Simulation summary

With SevenNet-l3i5 (machine-learned potential), we obtain for tetragonal SmHfSi (I4/mmm) an enthalpy of formation of -0.6 eV per atom.
Calculations on triclinic gallium niobate (P1) (P1 ordering, 65% unlike pairs) with r2SCAN yield an energy difference ΔE with respect to the C2/m ordered configuration of 63.02 meV/atom.
Calculations on C10H14O4Pt (P-1) with rVV10 (remark: doubtful) yield a hole conductivity effective mass (directional harmonic mean) of 2.442 m₀.
Calculations on tetragonal Ti5CuNi2 (P42/mmc) with HSE06 (remark: doubtful: it includes the strain energy of another functional's geometry) yield an energy difference ΔE with respect to the I4/mmm ordered configuration of -3.616 meV/atom.
With r2SCAN, we obtain for tetragonal Ti2Ag (I4/mmm) an enthalpy of formation of -0.1 eV per atom. As measured, it has a formation enthalpy of -6.901 kJ/mol (powder, direct synthesis calorimetry).
With PBEsol, we obtain for CsPbBr3 (P4/mbm) (-3% uniaxial strain along [001], other dimensions held) a hole conductivity effective mass (directional harmonic mean) of 0.166 m₀, a strain energy of 6.679 meV/atom and a tension-positive uniaxial stress of -1.876 GPa. As measured, unstrained CsPbBr3 (Pnma) has a hole mass of 0.26 m_e (angle-resolved photoelectron spectroscopy).
Calculations on rhombohedral In2Al5As6Sb (R3m) (uniaxially strained by +0.75% along [1-100]) with PBEsol yield a V/N of 25 Å³ per atom.
With PBEsol, we obtain for monoclinic V2Nb2C3 (C2/m) an enthalpy of formation of -0.6 eV per atom.